Simulation summary

MS1 run on GaAl3P2As2 (Cmm2) finished: calculated smallest direct gap = 1.706 eV
HSE run on YSb2O4Cl (P4/mmm) finished: calculated smallest direct gap = 2.450 eV, hole mass (harmonic mean over directions) = 0.731 m_e
DD-RSH-CAM run on C19H14F6N2 (P-1) finished: calculated smallest direct gap = 4.704 eV
GGA-PBEsol run on Ba3Sc2Cu2O5S2 (I4/mmm), -1% biaxial strain in the (110) plane finished: calculated smallest direct gap = 1.598 eV [lab value: unstrained Ba3Sc2Cu2O5S2 (I4/mmm): band gap 3.27 eV (powder, diffuse reflectance)]
HSE12s run on zirconium silicate (ZrSiO4) (Cmmm) finished: calculated smallest direct gap = 3.333 eV
v2-sregTM run on InAlB2P4 (I-42m) finished: calculated smallest direct gap = 0.766 eV
HLE16 run on CsSrBi (P4/nmm) finished: calculated smallest direct gap = 1.740 eV
LDA run on TlAuSe (Cmcm) finished: calculated smallest direct gap = 0.379 eV
HSEsol run on Ca2TiSnO6 (Fm-3m), on the lattice of Pb2TiSnO6 finished: calculated smallest direct gap = 4.604 eV
HSE run on LuTiNO2 (Imma) finished: calculated smallest direct gap = 1.368 eV, median energy of the optical transitions = 6.239 eV
HSE06+D3 run on C8H26In2N4 (P-1) finished: calculated smallest direct gap = 4.170 eV
HSE run on Pb2Sn2S3Te (Cm) finished: calculated smallest direct gap = 0.353 eV
r²SCAN run on SrB2PbO6 (R-3) finished: calculated smallest direct gap = 3.148 eV
HSE run on SnGeTe3 (P21/c) finished: calculated smallest direct gap = 0.893 eV
TASK run on KYbSe2 (P63/mmc) (remark: 4f levels left out) finished: calculated smallest direct gap = 4.209 eV
LDA run on BeHgCdS3 (Imm2), on the lattice of BeHgZnS3 finished: calculated smallest direct gap = 0.906 eV